r2SCAN run on hexagonal close-packed Ni finished: mean atomic volume = 10.5 Å³/atom; vs lab value: Ni (Fm-3m): volume 10.94 Å³/atom (293 K, diffraction)
PET-OMat-S (machine-learned potential) run on LiI (Fm-3m, #225), P = 1 GPa finished: mean atomic volume = 26.0 Å³/atom; vs lab value: LiI (Fm-3m) at ambient pressure: volume 27.00 Å³/atom (diffraction)